Simulation summary

Formula; Space group; Method; Result; experimental value
MnIn2TeO8; Cmmm; r2SCAN+U shifted to the HSE06 gap; "refractive index n along [100] at λ = 589 nm 2.30; refractive index along the b axis at 589 nm 2.10; nc(589 nm) 2.42"; -
monoclinic CsLaCuCl6; No. 5; r2SCAN+rVV10 shifted to the HSE06 gap; "RI at 589 nm (39° from the c axis) 1.64; refractive index along the b axis at 589 nm 1.75; refractive index for 589 nm light polarised at an angle of 48° to the a-axis 1.77"; -
monoclinic Na2NiMn2O6; No. 12; r2SCAN+U shifted to the HSE06 gap; "index of refraction at 589 nm for light polarized perpendicular to the ab-plane 2.07; refractive index n along [100] at λ = 589 nm 2.39; refractive index along the b axis at 589 nm 2.40"; -
SrEuI4; P2/m; r2SCAN+rVV10 shifted to the HSE06 gap; "n(589 nm) for E ⊥ bc 1.85; nc(589 nm) 1.88; refractive index along the b axis at 589 nm 1.89"; -
norsethite barium magnesium carbonate; No. 166; r2SCAN shifted to the HSE06 gap; "real part of the refractive index at 589 nm with the electric field perpendicular to c 1.72; nc(589 nm) 1.54"; refractive index 1.694 (at 589 nm, in the basal plane, 298 K, immersion), refractive index 1.519 (at 589 nm, along c, 298 K, immersion)
monoclinic RbNCl; No. 14; r2SCAN+rVV10 shifted to the HSE06 gap; "RI at 589 nm (44° from the c axis) 1.44; refractive index along the b axis at 589 nm 1.45; refractive index for 589 nm light polarised at an angle of 42° to the a-axis 1.47"; -
Sr2NdCu2GaO7; Ima2; r2SCAN shifted to the HSE06 gap; "refractive index n along [100] at λ = 589 nm 1.96; refractive index along the b axis at 589 nm 2.40; nc(589 nm) 2.37"; -
monoclinic CeZrF7; No. 4; r2SCAN+U shifted to the HSE06 gap; "refractive index for 589 nm light polarised at an angle of 7° to the a-axis 1.46; refractive index along the b axis at 589 nm 1.46; principal refractive index at 589 nm (axis nearly normal to the ab plane) 1.47"; -